Calculated properties

a beta-cobalt(111) slab (16.0 Å slab) was studied in GGA-PBEsol, where its work function equals 5.20 eV. Measurements on Co (fcc, Fm-3m) find a work function of 5 eV.
Within LDA, a sheet of 1T-CrTe2 (space group P-3m1) (1 layer) (remark: doubtful: it includes the strain energy of another functional's geometry) is found to have a formation energy of 0.04 eV/atom.
Within GGA-PBE, a Ge5Si(100) slab (space group Imm2, orthorhombic) (film thickness: 6.0 Å, termination: H) is found to have a calculated smallest direct gap of 1.482 eV.
Within TPSS, TaNbCN (space group P3m1, trigonal) is found to have a density of states within about 0.4 eV of the Fermi level of 0.377 states/eV per atom.
Within PW91, a TaNiAl2(100) slab (space group I-4m2, tetragonal) (7.6 Å slab) is found to have a density of states within about 0.2 eV of the Fermi level of 0.829 states/eV per atom.
a Ga2NP(11-20) slab (space group P3m1, trigonal) (5.3 Å slab) was studied in PW91, where its electron affinity equals 4.46 eV.
The point defect V(As)[0] (site 4 of 5) in ordered Ga0.8Al0.2As (space group R3m, rhombohedral) (40-atom supercell, elemental reference states) was studied in GGA-PBEsol, where its formation energy equals 3.52 eV.
Mn3ZnS4 (space group Pm-3m) was studied in LDA, where its bulk modulus equals 94 GPa.
The point defect I(S) in Sn3SSe5 (space group P3m1, trigonal) (1 of 4 replaced) was studied in PBE+D3(BJ) (remark: doubtful), where its substitution energy equals -0.01 eV.
a B1 lithium chloride(001) slab (10.1 Å slab) was studied in PET-MAD-S 1.6 (machine-learned potential), where its surface energy equals 0.19 J/m2.
Within GGA-PBEsol, zinc-blende indium nitride is found to have a highest zone-centre vibration of the computed cell of 560.5 cm⁻¹.
a fcc indium(111) slab (10.7 Å slab) was studied in r2SCAN+D4, where its surface energy equals 0.41 J/m2. Experimentally, In (I4/mmm) has a mean surface energy of 0.63 J/m² (generally measured just below melting point).
A free-standing 2D crystal of ordered Hf0.5Zr0.5Se1.5Te0.5 (space group Pm, monoclinic) (2 layers thick) was studied in GGA-PBE, where its calculated band gap equals 0.00 eV.
a Ga2AlP3(11-20) slab (space group P3m1, trigonal) (3.9 Å slab) was studied in GGA-PBE, where its electron affinity equals 3.73 eV.
Within GGA-PBE, the point defect Bi(Te) in coloradoite (mercury telluride) (doped with 6.25% bismuth) is found to have a lattice constant a of 6.664 Å, a mean distance from the doped site to its 4 nearest neighbours of 2.862 Å and a change in volume per atom of 0.316 %.
Within GGA-PBEsol, the point defect Nb(Ti) in titanium dioxide (space group P3121, trigonal) (1 of 9 replaced) (remark: doubtful: the moment doesn't fit the electron count, so bands are partly filled on this k-mesh) is found to have a net spin moment of the cell of 0.792 μB and a largest spin moment on one atom of 0.149 μB.
a zinc-blende ZnS(110) slab (5.7 Å slab) was studied in r2SCAN+rVV10, where its electron affinity equals 3.41 eV. As measured, it has an electron affinity of 3.8 eV ((110) face, photoemission ionisation energy minus band gap).
The (110) surface of rock-salt SnSe (space group Fm-3m) (6.4 Å film) was studied in GGA-PBEsol, where its surface energy equals 0.56 J/m2.
Within r²SCAN, an ordered Na0.5Li0.5GaTe2(100) slab (space group I-4, tetragonal) (16.9 Å slab) is found to have an electron affinity of 3.78 eV.
Within vdW-DF2, TaNbO5 (space group Pmc21, orthorhombic) is found to have a formation energy of -3.01 eV/atom.
a CdPbSTe(11-20) slab (space group R3m, rhombohedral) (8.4 Å slab) was studied in GGA-PBEsol, where its ionization energy equals 4.83 eV.
ordered Ga0.5Al0.5Sb (space group R3m, rhombohedral) was studied in GGA-PBEsol, where its lattice constant a equals 4.337 Å, its lattice constant c equals 21.24 Å, its density equals 4.898 g/cm³, its mean distance to the nearest neighbour equals 2.652 Å and its shortest distance between two atoms equals 2.649 Å.
Within GGA-PBE, HfNb2MnP2 (space group Pmn21, orthorhombic) (remark: doubtful: it includes the strain energy of another functional's geometry) is found to have a formation energy of -0.75 eV/atom.
Within revPBE, an ordered Ge0.75Si0.25(11-20) slab (space group P3m1, trigonal) (film thickness: 6.0 Å, termination: H) (remark: doubtful: it includes the strain energy of another functional's geometry) is found to have a surface energy relative to the bulk and H2 molecules of 0.178 J/m².